Calculated properties

AlNbO4 [P21/c], at 6 GPa
functional: GGA-PBEsol
length of lattice vector a: 4.778 Å
length of lattice vector b: 4.829 Å
lattice parameter c: 4.787 Å
ρ: 5.532 g cm⁻³
mean nearest-neighbour distance: 1.899 Å
minimum first-shell distance around O: 1.852 Å

tantalum carbide TaC [P6_3/mmc]
functional: r2SCAN meta-GGA
lowest optical phonon frequency at Γ (imaginary shown as negative): 173.4 cm^-1

Li5SbO5 [C2/m], under uniaxial strain of +3% in the [001] direction, other dimensions fixed
functional: GGA-PBEsol
remark: doubtful
hole effective mass m_h* harmonically averaged over directions: 2.178 m0

hafnium titanium silicide HfTiSi4 [F222]
functional: GGA-PBE
volume per atom: 15 Å3/atom

magnesium zinc oxide Mg3ZnO4 [P3m1], +3% (11-20) biaxial strain
functional: rigid-ion Morse (force field)
volume per atom: 12 Å3/atom

NaLiCo2O4 [Pmm2], -2.4% uniaxial strain along [001]
functional: PET-OMAD-S (machine-learned potential)
volume per atom: 9 Å3/atom

Co2InCrO5 [P63/mmc]
functional: r2SCAN meta-GGA
highest spin moment of any atom: 3.050 Bohr magnetons

BaHfO2S [P4/mmm]
functional: r2SCAN meta-GGA
effective mass of electrons: 0.40 m0

LiAgV2O4 [P2/m]
functional: PET-OMat-S (machine-learned potential)
Hill-averaged shear modulus G_H: 24.65 GPa
polycrystalline Young's modulus (Hill): 69.25 GPa
Poisson's ratio ν_H in the Hill approximation: 0.405
longitudinal wave speed c_L in a polycrystal: 5.738 km s⁻¹
aggregate shear-wave velocity V_S: 2.297 km s⁻¹
Θ_D (elastic): 334.0 K

HfZrCN [R3m], -0.75% (0001) biaxial strain
functional: GGA-PBEsol
mean density of states in a window of roughly ±0.2 eV centred on E_F: 0.241 states/eV per atom
⟨v_F⟩: 8.467 10⁵ m/s
strain energy E_s: 2.274 meV/atom
average in-plane stress (tensile positive): -4.155 GPa

CuAl2 intermetallic [I4/mmm]
functional: GGA-PBEsol
bulk modulus B_0: 104 GPa
experimental value: CuAl2 (I4/mcm): bulk modulus 117 GPa (powder, equation of state fit)

Ti2SiO6 [C2], -3% [001] uniaxial strain
functional: GGA-PBE
volume per atom: 16 Å3/atom

Mg2AsCl [R3m]
functional: vdW-DF
Hill-averaged shear modulus G_H: 10.95 GPa
polycrystalline Young's modulus (Hill): 29.29 GPa
stiffness matrix element C11: 63.13 GPa
stiffness matrix element C12: 37.99 GPa
stiffness matrix element C13: 15.72 GPa
stiffness matrix element C33: 32.09 GPa

LuZrPt4 intermetallic [F-43m]
functional: GGA-PBEsol
ρ: 16.65 g cm⁻³
mean nearest-neighbour distance: 2.794 Å
length of lattice vector a: 7.474 Å
Lu-site bond length averaged over the 16 nearest neighbours: 3.133 Å

indium gallium zinc oxide InGaZnO4 [R3m], +3% [0001] uniaxial strain
functional: GGA-PBEsol
remark: doubtful
hole effective mass m_h* harmonically averaged over directions: 0.970 m0

WMoSe2Te2 [P3m1], -1.5% uniaxial strain along [11-20]
functional: rev-vdW-DF2
mean transverse strain ε_trans: 0.280 %